{"compound": "ordered MnSe0.75Te0.25", "space_group": "Amm2, #38", "method": "PBE+D3(BJ)", "lattice constant a [Å]": 3.624, "unit cell dimension b [Å]": 7.097, "lattice constant c [Å]": 11.75, "ρ_calc [g/cm3]": 6.420, "mean nearest-neighbor separation [Å]": 2.385, "avg. interlayer spacing [Å]": 5.875}
{"compound": "orthorhombic palladium monosilicide", "experiment": "a = 5.617, b = 3.391, c = 6.153 Å (diffraction, on the paper's own axes), density 7.693 g/cm³ (MnP type, X-ray density)", "method": "DFT-PBEsol", "lattice constant a [Å]": 5.544, "unit cell dimension b [Å]": 3.451, "lattice constant c [Å]": 6.076, "ρ_calc [g/cm3]": 7.686, "mean nearest-neighbor separation [Å]": 2.429, "shortest interatomic distance [Å]": 2.429}
{"compound": "SiGe", "space_group": "P-3m1", "system": "under -1.2% of biaxial strain in the (0001) plane", "method": "DFT-PBEsol", "lattice constant a [Å]": 3.869, "lattice constant c [Å]": 12.97}
{"compound": "WSSe", "space_group": "P-3m1, #164", "system": "point defect N_S, under +1.5% of biaxial strain in the (0001) plane (on the ordered crystal's own axes), 1 in 8", "method": "PBE+D3(BJ)", "lattice constant a [Å]": 3.264, "lattice constant c [Å]": 12.35, "mean dopant–neighbour distance over the 3 closest atoms [Å]": 2.019, "relative change in volume per atom [%]": -0.440}
{"compound": "AlN (aluminium nitride)", "system": "point defect Mg_Al, under -0.5% of biaxial strain in the (0001) plane, 1 in 18", "method": "DFT-PBEsol", "lattice constant a [Å]": 3.098, "lattice constant c [Å]": 5.040, "mean dopant–neighbour distance over the 4 closest atoms [Å]": 2.031, "relative change in volume per atom [%]": 0.827}
{"compound": "Cd2AsCl", "space_group": "R3m, #160", "method": "DFT-PBEsol", "lattice constant a [Å]": 4.403, "lattice constant c [Å]": 20.42, "ρ_calc [g/cm3]": 4.871, "mean nearest-neighbor separation [Å]": 2.594, "shortest interatomic distance [Å]": 2.530}
{"compound": "InGaSSe", "space_group": "P-6m2", "system": "Ge substituting for Ga, 1 in 8", "method": "PBE+D3(BJ)", "lattice constant a [Å]": 3.838, "lattice constant c [Å]": 16.09, "mean dopant–neighbour distance over the 4 closest atoms [Å]": 2.543, "relative change in volume per atom [%]": 0.485}
{"compound": "Mo2WSi6", "space_group": "C222, #21", "method": "DFT (r2SCAN)", "lattice constant a [Å]": 4.584, "unit cell dimension b [Å]": 7.934, "lattice constant c [Å]": 6.588}
{"compound": "ordered Ca2Si0.5Ge0.5", "space_group": "P4/mmm, #123", "system": "point defect As_Ge, 1 in 4", "method": "DFT-PBEsol", "lattice constant a [Å]": 5.010, "lattice constant c [Å]": 7.092, "mean dopant–neighbour distance over the 8 closest atoms [Å]": 3.115, "relative change in volume per atom [%]": -1.060}
{"compound": "open-framework elemental silicon (Si24)", "system": "point defect Sb_Si (site 3 of 3), 1 in 36", "method": "DFT-PBEsol", "lattice constant a [Å]": 3.888, "unit cell dimension b [Å]": 10.70, "lattice constant c [Å]": 12.61, "mean dopant–neighbour distance over the 4 closest atoms [Å]": 2.574, "relative change in volume per atom [%]": 1.356}
{"compound": "ordered In0.5Ga0.5N", "system": "(11-20) film, about 8 Å thick (on the ordered crystal's own axes)", "method": "DFT-PBEsol", "lattice constant a [Å]": 5.500, "unit cell dimension b [Å]": 5.809, "mean nearest-neighbor separation [Å]": 1.958, "thickness between the outermost atoms [Å]": 7.062}
{"compound": "SnGe2SiO8", "space_group": "P2", "method": "DFT-PBE", "lattice constant a [Å]": 4.416, "unit cell dimension b [Å]": 5.439, "lattice constant c [Å]": 4.894, "ρ_calc [g/cm3]": 5.935, "mean nearest-neighbor separation [Å]": 1.862, "conventional unit cell angle β [deg]": 90.67}
{"compound": "SnGe2SeTe2", "space_group": "P3m1, #156", "method": "DFT-PBEsol", "lattice constant a [Å]": 4.170, "lattice constant c [Å]": 10.43}
{"compound": "ordered BaZr0.5Ti0.5O3", "space_group": "Amm2, #38", "method": "DFT-PBE", "lattice constant a [Å]": 8.144, "unit cell dimension b [Å]": 5.917, "lattice constant c [Å]": 5.965}
{"compound": "Ag", "space_group": "Fm-3m", "system": "Zn substituting for Ag, 1 in 27", "method": "DFT (LDA)", "lattice constant a [Å]": 3.996, "mean dopant–neighbour distance over the 12 closest atoms [Å]": 2.806, "relative change in volume per atom [%]": -0.495}
{"compound": "TiTa3Si8", "space_group": "C222, #21", "method": "DFT (r2SCAN)", "lattice constant a [Å]": 8.385, "unit cell dimension b [Å]": 8.618, "lattice constant c [Å]": 4.774}